Hf6Co7Ga16 (Fm-3m) by r2SCAN → ΔHf -0.37 eV/atom
YRuIn5 (0 0 1) surface (P4/mmm) by r2SCAN → specific surface energy 0.98 J/m²
Li2HfWO6 (R3) by HSE06 → calculated minimum direct band gap 4.82 eV, density 7.38 g/cm3, decomposition energy ΔEd (compound minus competing phases) 65 meV atom⁻¹
Hf3ZrO (C2/m) by r2SCAN → calculated electronic band gap 0.00 eV
AcPtI (P-3m1) by HSE06 → calculated minimum direct band gap 1.18 eV
YGaN2 (1 1 0) surface (Pmc21), atoms: as cut by r2SCAN → semilocal ionisation potential IP = E_vac − EV 4.27 eV, electron affinity χ from a semilocal functional 2.69 eV
Tl2Te3 (Cc) by HSE06 → calculated minimum direct band gap 1.16 eV, calculated energy gap including spin-orbit interaction 0.53 eV; vs measured: Tl2Te3 (C2/c): band gap 0.68 eV
Ba2TaN3 (C2/c) by r2SCAN → V/N 20.3 Å3/atom